DFT results

r²SCAN+rVV10 predicts that BePdF6 (space group P-1) (species: F2, start: crystal) has a first-step weight loss due to F2 release of 8.3 %.
r²SCAN predicts that MnCoIrSi (space group P42/mmc) has a magnetic moment of 1.25 μ_B/atom.
r²SCAN predicts that BaRu2O5F2 (space group C2) has a volume per atom of 13.8 Å3/atom.
r²SCAN+rVV10 gives CsCuTe4 (space group Pnnm) a mass density of 5.42 g/cm³, an energy above the convex hull of competing phases of 23 meV per atom, an E_coh of 2.87 eV atom⁻¹ and a total DOS at the Fermi energy of 0.07 per eV per atom.
r²SCAN+U predicts that Yb2InTaO6 (space group R3) has a heat of formation of -3.00 eV atom⁻¹.
HSE gives Ga(OH)F2 (space group C2/c) a calculated Eg of 5.87 eV.
When C4O2S4 (P21/c) is measured, the volume is 17.27 Å³/atom (293 K, diffraction). r²SCAN+D4 gives C4O2S4 (space group P21/c) a volume per atom of 16.8 Å3/atom.
r²SCAN gives KNaThF6 (space group P3) a calculated Eg of 7.26 eV.